Calculated properties

## Al2 As1 Sb1 (R3m), (10-10)-plane biaxial strain: +1.6%
revPBE+D3(BJ) results
computed bandgap energy: 0.47 eV

## cubic perovskite SrCoO3 (Pm-3m), -1% biaxial strain in the (001) plane
rSCAN results
total magnetic moment per atom: 0.53 μ_B/atom
experiment: SrCoO3 (Pm-3m): net moment 0.5 μB/atom (on a bulk sample)